Task: estimate the r²SCAN+rVV10 result for PbGe₃Te₄ (Pm) (remark: doubtful: the gap is so narrow that the bands may be inverted).
Answer: hole eff. mass (directional harmonic avg.) 0.215 m₀

Q: What does SevenNet-l3i5 (machine-learned potential) give for CdSc2O4 (I-4)?
A: The ΔHf is -2.59 eV/atom.

Task: estimate the HSE06@PBE result for Cd₅PbS₃Se₃ (Cm) (strained +0.75% in shear between [100] and [010]).
Answer: calculated band gap 1.51 eV

Task: estimate the MACE-MPA-0+D3(BJ) (machine-learned potential) result for PbBaCs₂Cl₆ (P4/mmm).
Answer: mean atomic volume 39.9 A^3/atom

Task: estimate the PBEsol result for NaMgNdHg (F-43m) (remark: not the ground state).
Answer: net magnetic moment μ 1.03 μB per atom

Q: What does r2SCAN give for Hg₃SeTe₂ (C222₁)?
A: The mean atomic volume is 33.5 A^3/atom.

Task: estimate the r2SCAN result for PdYGe (F4̄3m).
Answer: density of states within about 0.2 eV of the Fermi energy 1.014 states/eV per atom and mean Fermi velocity ⟨vF⟩ 2.984 10⁵ m/s

Task: estimate the PBE result for CdGeN₂ (R3m) (under biaxial strain of +1% in the (0001) plane).
Answer: (0001) out-of-plane strain -0.572 %

Q: What does LDA give for Cu (Fm-3m)?
A: The mean atomic volume is 10.9 A^3/atom.
Measurements on it find a volume of 11.81 Å³/atom (diffraction).

Task: estimate the MS2 result for a 2D sheet of Bi₃SbTe₆.
Answer: calculated band gap 0.94 eV

Q: What does PBE0@PBE give for NaSH (Pbcm)?
A: The calculated band gap is 4.95 eV.

Task: estimate the MACE-MPA-0 (machine-learned potential) result for CdPbSSe (R3m) (+2% strain along the [0001] axis, no transverse cell relaxation).
Answer: E_strain 2.143 meV atom⁻¹ and uniaxial tensile stress (negative in compression) 1.330 GPa

Task: estimate the PBEsol result for NbHfN₂ (P6̄m2).
Answer: ΔHf -1.61 eV/atom

Task: estimate the PBEsol result for Ga₂Er (P6/mmm).
Answer: a-axis lattice constant 4.369 Å, c 3.527 Å, D_calc 8.734 g cm⁻³, mean NN distance 2.708 Å, shortest Ga nearest-neighbour distance 2.523 Å and distance from Ga to its farthest first-shell neighbor 2.523 Å
Experimentally, Ga2Er (P6/mmm) has a = 4.23, c = 4 Å (diffraction).

Task: estimate the PBE result for wurtzite GaP (P6₃mc) (+1.6% axial strain in the [112̄0] direction).
Answer: mean atomic volume 21.5 A^3/atom
Experiment gives unstrained GaP (F-43m) a volume of 20.24 Å³/atom (diffraction).

Q: What does PBEsol give for a 2D sheet of Sn₄SeS₇ (remark: doubtful)?
A: The EA is 5.19 eV.

Task: estimate the optB88-vdW result for ReMoS₃Se (Pmm2) (remark: doubtful: it includes the strain energy of another functional's geometry).
Answer: ΔHf -0.65 eV/atom

Task: estimate the PBEsol result for AlGa₃O₆ (R3) (-0.75% axial strain in the [0001] direction) (remark: without LO-TO splitting).
Answer: maximum zone-center phonon frequency (no LO-TO splitting) 691 1/cm

Task: estimate the PBE result for SnSiO₄ (C222₁) (cell parameters taken from GeSiO₄).
Answer: shear modulus (VRH average) 15.00 GPa and Hill-averaged Young's modulus 35.98 GPa

Q: What does TPSS give for CdZnTe2 (P3m1)?
A: The calculated band gap is 1.03 eV.

Task: estimate the PET-OMat-S+D3(BJ) (machine-learned potential) result for HfSSe (P2/m) (-1% uniaxial strain along [001]).
Answer: lowest optical phonon frequency at Γ (imaginary shown as negative) 58.91 1/cm

Task: estimate the PW91 result for AlGaN₂ (P4/mmm) (remark: without LO-TO splitting).
Answer: maximum zone-center phonon frequency (no LO-TO splitting) 648 1/cm

Q: What does LDA give for InBN₂ (P3m1)?
A: The calculated Eg^dir is 0.850 eV.

Q: What does HSE06 give for ZrTiPd2Sn2 (P-4m2) (at 6 GPa)?
A: The calculated Eg^dir is 0.808 eV.